Computed values

crystal, space group, case, functional, remark, result, experiment
orthorhombic copper germanate, -, "-1.5% uniaxial strain along [010], other dimensions held", r2SCAN meta-GGA, not the ground state, highest spin moment of any atom 0.687 μB, -
SnMo2S6, P-3m1, on the lattice of Hf2SnS6, HSE06 hybrid DFT, -, highest spin moment of any atom 1.797 μB, -
manganese(III) fluoride, Pm-3m, -, r²SCAN+rVV10, -, highest spin moment of any atom 3.566 μB, "MnF3 (monoclinic, C2/c): ordered moment 4 μB (for Mn, neutron diffraction)"
α-AuO2F6, -, at 1 GPa, B3LYP, -, highest spin moment of any atom 0.326 μB, -
rhombohedral bismuth ferrite, R3c, -1.5% uniaxial strain along [0001], PBEsol+U, -, highest spin moment of any atom 4.267 μB, "unstrained BiFeO3 (R3c): ordered moment 3.8 μB (for Fe, approximate)"
CrRb2F5, P4/mmm, -, rMGGAC, -, highest spin moment of any atom 2.842 μB, -
FeCaSrBaO5, Imm2, -, WC, "doubtful: the k-mesh, or the interpolation on it, may be too coarse", highest spin moment of any atom 2.318 μB, -
vanadium monoselenide, P63/mmc, -2% uniaxial strain along [0001], HSE06 hybrid DFT, not the ground state, highest spin moment of any atom 2.734 μB; strain energy per atom 3.067 meV per atom; applied uniaxial stress (σ > 0 for tension) -2.537 GPa, -
cubic double perovskite WMnSr2O6, Fm-3m, -, DFT (PBEsol), -, highest spin moment of any atom 1.255 μB, "WMnSr2O6 (P21/c): ordered moment 4.54 μB (for Mn, 2.4 K, neutron powder diffraction)"
ZnVSrF6, P312, -, WC, -, highest spin moment of any atom 2.685 μB, -
VMoF6, R-3, -, LDA+U, doubtful: it relaxed to a cell whose proportions differ from the given one's by over 8%, highest spin moment of any atom 2.248 μB, -
TlTbSe2, R-3m, -, HSE06 hybrid DFT, -, highest spin moment of any atom 6.009 μB, -
LaNiO4, P-1, -, HSE06 hybrid DFT, -, highest spin moment of any atom 0.887 μB, -
iron dioxide, P42nm, "+1.6% uniaxial strain along [100], other dimensions held", PBE0, -, highest spin moment of any atom 1.893 μB, -
Hf3V2CN4, P3m1, on the lattice of Nb3V2CN4, r2SCAN meta-GGA, doubtful, highest spin moment of any atom 0.510 μB, -
FeO, Cmc21, on the lattice of MnO, OFR2, -, highest spin moment of any atom 3.247 μB, "FeO (Fm-3m): ordered moment 4.03 μB (for Fe, for the composition Fe₀.₉₉O, at 8 K, by neutron diffraction, on a powder)"
manganese sulfide, Cmc21, -, r2SCAN meta-GGA, -, highest spin moment of any atom 4.277 μB, "MnS (α, Fm-3m): ordered moment 5 μB (for Mn, low temperature, neutron diffraction)"
CuAcSeO6, P312, -, DFT (PBEsol), doubtful: two programs disagree under PBEsol, highest spin moment of any atom 0.908 μB, -
WTiS2Te2, P-6m2, -2% uniaxial strain along [11-20], DFT-LDA, -, highest spin moment of any atom 0.080 μB, -
NaErSe2, R-3m, -, HSE06 hybrid DFT, -, highest spin moment of any atom 3.004 μB, -
V2Mg2IBr7, Cm, -, rVV10, not the ground state, highest spin moment of any atom 2.655 μB, -
Sn2ZnMnO6, R3, -, HISS, -, highest spin moment of any atom 4.421 μB, -
VTiS4, P2/m, on the lattice of HfVS4, HISS, -, highest spin moment of any atom 1.115 μB, -
MoCs2OBr5, I4mm, +3% biaxial strain in the (001) plane, PBEsol+SOC, -, highest spin moment of any atom 0.809 μB; largest magnitude of the atomic orbital moment μL 0.021 μB, -
yttrium orthoferrite, R-3c, on the lattice of LaFeO3, r2SCAN meta-GGA, -, highest spin moment of any atom 4.108 μB, -
InMn2AgTe4, I-42m, +0.75% biaxial strain in the (001) plane, DFT-LDA, -, highest spin moment of any atom 4.599 μB, -
MnCd3Se4, P-42m, on the lattice of MnHg3Se4, N12, -, highest spin moment of any atom 4.170 μB, -
Pb2VI6, C2/m, on the lattice of VSn2I6, N12, -, highest spin moment of any atom 2.594 μB, -
manganese orthovanadate, P-1, -, PBEsol+SOC, -, highest spin moment of any atom 4.339 μB; largest magnitude of the atomic orbital moment μL 0.003 μB, "Mn3V2O8 (Cmce): ordered moment 3.9 μB (for Mn, 3.04 K, neutron powder diffraction)"
FeSc2KO6, R-3, on the lattice of KLa2FeO6, DFT (PBEsol), -, highest spin moment of any atom 2.164 μB, -
ULi3O4, I4/mmm, +2% uniaxial strain along [100], DFT (PBEsol), -, highest spin moment of any atom 0.781 μB; strain energy per atom 2.517 meV per atom; applied uniaxial stress (σ > 0 for tension) 3.798 GPa, -
Fe2Sr2OSe2F2, I4/mmm, at 12 GPa, HSE12s, -, highest spin moment of any atom 3.623 μB, -